DFT results

crystal & space group & case & theory & remark & result & lab value \\
\hline
monoclinic Na$_3$AgAu$_2$C$_6$ & C2/m & - & GGA-PBEsol & - & incompressibility 48 GPa & - \\
Mg2CdSe2Te & Cmc21 & -3% uniaxial strain along [100], other dimensions held & DD-RSH-CAM+SOC & - & calculated smallest direct gap 3.204 eV & - \\
orthorhombic Hf$_4$NiZn & Cmmm & - & r²SCAN & - & calculated band-gap energy 0.00 eV & - \\
Sn3SeS5 & R3 & - & HISS & - & calculated smallest direct gap 2.552 eV & - \\
GeBiTe2Se & C2 & -0.5% biaxial strain in the (001) plane & rVV10 & without LO-TO splitting & highest Γ-point phonon frequency 272 cm⁻¹ & - \\
trigonal Fe$_3$MoAl$_2$ & P3m1 & - & r²SCAN & - & calculated band-gap energy 0.00 eV & - \\
monoclinic MgZn$_4$Se$_3$Te$_2$ & Cm & -1% (001) biaxial strain & GGA-PBEsol & doubtful & direction-averaged optical dielectric constant 7.457; static refractive index n(0) averaged over directions 2.731 & - \\
orthorhombic ZnY$_3$N & Pmmm & in the MgY$_3$N lattice & HSE & - & N(E) within ~0.2 eV of E$_F$ 0.495 states/eV per atom & - \\
orthorhombic Cs$_2$AgAuTiS$_4$ & C222 & - & GGA-PBEsol & - & formation energy from the elements -1.02 eV/atom & - \\
CsRbSe & P42/mmc & - & r²SCAN & - & c$_{13}$ 9.46 GPa; c$_{33}$ 23.58 GPa; c$_{44}$ 4.28 GPa; Poisson's ratio ν$_H$ in the Hill approximation 0.333; polycrystalline longitudinal sound velocity 2.465 km s⁻¹; isotropic aggregate V$_S$ 1.234 km s⁻¹ & - \\
monoclinic Ba$_2$SrZn$_3$O$_6$ & C2 & - & SCAN+rVV10 & - & conduction-band effective mass 0.38 m_0 & - \\
trigonal NaLiZnS$_2$ & P3m1 & - & BEEF-vdW & - & formation energy from the elements -1.16 eV/atom & - \\
orthorhombic B$_4$P$_2$AsSb & Amm2 & - & GGA-PBEsol & without LO-TO splitting & highest Γ-point phonon frequency 748 cm⁻¹ & - \\
rutile GeO$_2$ & P4$_2$/mnm & - & AM05 & - & direction-averaged optical dielectric constant 4.233; static refractive index n(0) averaged over directions 2.057; n$_e$ − n$_o$ 0.069 & electronic permittivity 4.1 (in the basal plane), refractive index 2.05 (tetragonal, rutile); GeO2 (hexagonal, P3121): size of the birefringence 0.04 \\
rhombohedral SrPbSe$_2$ & R$\bar{3}$m & in the CaPbSe$_2$ lattice & WC & - & calculated band-gap energy 1.32 eV & - \\
rhombohedral HgZn$_4$STe$_4$ & R3m & [1$\bar{1}$00] axis strained uniaxially by +1% & GGA-PBEsol & - & V/N 27.4 A^3/atom & - \\
tetragonal La$_6$Zn$_4$AlGa & I4/mmm & - & SCAN+rVV10 & - & formation energy from the elements -0.39 eV/atom & - \\
AgPdIn₂Bi₂ & F222, No. 22 & - & mBEEF & - & formation energy from the elements -0.12 eV/atom & - \\
rhombohedral Ga$_5$PBi$_2$Sb$_2$ & R3m & - & r²SCAN & - & density 6.115 g/cm^3; average distance from each atom to its closest neighbor 2.588 Å; unit-cell parameter a 4.307 Å; c 52.80 Å; ⟨d⟩ from the Bi site to its 4 NNs 2.696 Å & - \\
orthorhombic Cs$_3$RbBr$_4$ & Cmmm & [001] axis strained uniaxially by +3% & HSE & - & calculated smallest direct gap 5.390 eV & - \\
rhombohedral Cd$_3$PbSeTe$_3$ & R3m & - & GGA-PBEsol & - & V/N 35.0 A^3/atom & - \\
tetragonal Mg$_2$AuSn & P4/mmm & - & GGA-PBEsol & - & mean Fermi speed 10.73 10⁵ m/s; orientationally averaged unscreened plasma frequency 9.121 eV; basal-plane Drude plasma energy ħω_p 9.600 eV; Drude ħω_p (c-axis component) 8.079 eV; direction-averaged ρλ 8.345 10⁻¹⁶ Ω m²; resistivity–mean free path product in the basal plane 7.647 10⁻¹⁶ Ω m² & - \\
rhombohedral CoRhF$_6$ & R$\bar{3}$ & - & GGA-PBEsol & - & V/N 11.9 A^3/atom & - \\
rhombohedral Cd$_3$BeS$_2$Te$_2$ & R3m & - & PET-OMAD-S (machine-learned potential) & - & c$_{44}$ 14.71 GPa; Poisson's ratio ν$_H$ in the Hill approximation 0.348; polycrystalline longitudinal sound velocity 3.792 km s⁻¹; isotropic aggregate V$_S$ 1.830 km s⁻¹; θ$_D$^el 206.3 K & - \\